First-principles data

According to MACE-MPA-0 (machine-learned potential), Zn2InPO2 (I4/mmm) (remark: without LO-TO splitting) has a top optical phonon of 455 cm-1.

According to GGA-PBEsol, rock-salt ZnO (Fm-3m) (+1% biaxial strain in the (001) plane) (remark: without LO-TO splitting) has a top optical phonon of 278 cm-1. Measurements on unstrained ZnO (P63mc) find a highest zone-centre phonon of 551.7 cm⁻¹ (single crystal, 10 K, inelastic neutron scattering).

According to GGA-PBEsol, Pb3SSe2 (P-3m1, no. 164) (remark: without LO-TO splitting) has a top optical phonon of 200 cm-1.

At the PET-MAD-S 1.6 (machine-learned potential) level, B2 RuAl (Pm-3m) (-1.5% biaxial strain in the (111) plane) (remark: without LO-TO splitting) shows a top optical phonon of 346 cm-1.